Computed values

tetragonal intermetallic NiCuAl₂ in No. 123, neutral Cu-on-Ni antisite, cell size N_atoms = 32 by AM05 -> density of states within about 0.4 eV of the Fermi level 0.229 states/eV per atom
rhombohedral bismuth telluride (Bi₂Te₃) in No. 166, two-dimensional crystal, 2-layer stack by PBE+D3 -> ionization energy 5.0 eV; vs experimental value: Bi2Te3 (R-3m): ionisation energy 5.3 eV (photoemission threshold)
tetragonal lutetium tantalate (LuTaO₄) in No. 141 by r²SCAN -> mean electron effective mass 0.57 m_e
Ta3NbN4O4 in Cm, neutral N vacancy (next to 2 Ta), 36-atom cell, from the pure elements by r²SCAN -> formation energy 3.9 eV
Li2AgCd in F-43m, (100) surface, 11.4 Å film by rev-vdW-DF2 -> work function 3.9 eV
orthorhombic rhodium iridium oxide (RhIrO₄) in No. 65, neutral vacant O site (next to 2 Ir and 1 Rh), 24-site supercell, all Δμ = 0 relative to the elemental phases by RPBE (remark: doubtful: it includes the strain energy of another functional's geometry) -> formation energy 2.6 eV
trigonal hafnium zirconium nitride (HfZr₂N₃) in No. 164, (101̄0) surface plane, 11.1 Å slab by LDA -> density of states within about 0.2 eV of the Fermi level 0.380 states/eV per atom
monoclinic Sn₂SSe₃ in No. 7 by TPSS (remark: doubtful) -> mean electron effective mass 0.34 m_e
cubic intermetallic Li₂IrIn in No. 216 by WC -> density of states within about 0.4 eV of the Fermi level 0.318 states/eV per atom
orthorhombic Cd₅Se₄S in No. 22 by HSE06@PBE -> calculated band gap 1.3 eV
tetragonal intermetallic Pd₂Ni₃ in No. 139 by MEAM (force field) -> lowest optical phonon at the zone centre (negative if imaginary) 93.59 cm⁻¹
fluorite-type cobalt disilicide, substitutional Cu impurity at the Co site, 1 in every 8 substituted by GGA-PBE -> substitution energy 1.4 eV
monoclinic intermetallic Ni₃In₂Bi₂ in No. 12, (001) surface plane, 15.6 Å slab by SevenNet-l3i5 (machine-learned potential) -> surface energy 0.5 J/m2
BiF3 in Pm-3m by PET-MAD-S 1.6 (machine-learned potential) -> volume 23 Å³/atom; vs experimental value: BiF3 (Fm-3m): volume 12.09 Å³/atom (295 K, diffraction)
MoSSe, substitutional N impurity at the S site in a sheet, biaxial ε∥ = +1%, doping level 1 in 12 by GGA-PBEsol (remark: doubtful) -> electron affinity 4.8 eV
orthorhombic MoGeSi in No. 65, (100) surface plane, 4.6 Å slab by GGA-PBE -> work function 4.4 eV